Simulation summary

compound	space group	case	functional	remark	ionization potential [eV]	experiment
Li6TeO6	R-3	(10-11) surface, 5.0 Å film	PBE	-	4.73	-
GaS	R-3m	sheet, 2 layers	HSE06@PBE	-	6.44	GaS (P63/mmc): ionisation energy = 6.5 eV (ultraviolet photoemission in ultrahigh vacuum)
(100) theta-Al2O3 surface	C2/m, no. 12	5.8 Å film	r2SCAN	-	7.31	-
(110) SrMgSe2 surface	P4/mmm, no. 123	8.9 Å film	HSE06@PBE	-	5.10	-
(11-20) LaYO3 surface	P3m1, no. 156	7.6 Å film	PBE0@PBE	-	5.73	-
GeBiSbTe4	P21/m, no. 11	free-standing 2D crystal, 1 layer	rev-vdW-DF2	-	5.23	-
(11-20) SnGeSi4 surface	P3m1, no. 156	6.1 Å film, hydrogen-capped	HSE06@PBE	-	5.16	-
(110) zinc-blende SnC surface	-	8.9 Å film, hydrogen-capped	PBE	-	4.46	-
Hf2Zr2Se3S5	-	free-standing 2D crystal	PBEsol	-	6.00	-
GeSb2Te4	R3m, no. 160	free-standing 2D crystal, 1 layer	rev-vdW-DF2	doubtful	4.79	-
YLuO3	P-3m1	(11-20) surface, 5.4 Å film	PBE	-	3.88	-
HfZrS4	-	sheet	HSE06	-	6.98	-
(100) In2GaP2As surface	Imm2, no. 44	8.3 Å film	PBE	-	5.18	-
(11-20) ordered Ga0.5Al0.5P surface	R3m, no. 160	3.9 Å film	PBE	-	5.70	-
Y2ScAlO6	-	(11-20) slab, about 8 Å thick	PBEsol	-	6.09	-
2H-WTe2	P63/mmc	sheet, 2 layers	rev-vdW-DF2	-	4.91	-